formula  symmetry  system  theory  calculated energy band gap [eV]  experiment
Cs₂Li₄Br₅Cl  I-42m  at 0.5 GPa  mTASK  8.04  -
nickel germanate  Fd-3m  at 4 GPa  HSE12s  4.65  -
InGaB₂Sb₄  Amm2  -  r2SCAN+SOC  0.00  -
ZrTiAg  I4mm  +1% uniaxial strain along [100]  TM  0.00  -
CsBrF₂  R-3m  +1.5% biaxial strain in the (0001) plane  HSE06  4.77  -
Sr₂Sn  Fm-3m  at 4 GPa  r2SCANh  0.93  -
Ba₂Sb₂O₂Te₃  C2/m  -  r2SCAN+D3(BJ)  0.95  -
niobium monoboride  Pnma  -  PBEsol+DMFT  0.00  NbB (Cmcm): band gap 0 eV (a metal, no gap)
BaSr₃O₄  Pm-3m  -  HSE06  3.89  -
HfTiIr₆  Fm-3m  -  HSE12s  0.00  -
NiCuAg₃  Cm  at 8 GPa  r2SCAN  0.00  -
Mg₂CdZnSe₄  Amm2  -  r2SCAN+rVV10  2.09  -
VZn₂Al  C2/m  -  HSE06  0.00  -
CuHgAs  P6₃mc  -  LDA  0.00  -
Li₂YScSeS₃  Pm  -  evGW0@r2SCAN  3.37  -
CsNaK₄I₆  C2/m  -  HSE06  4.80  -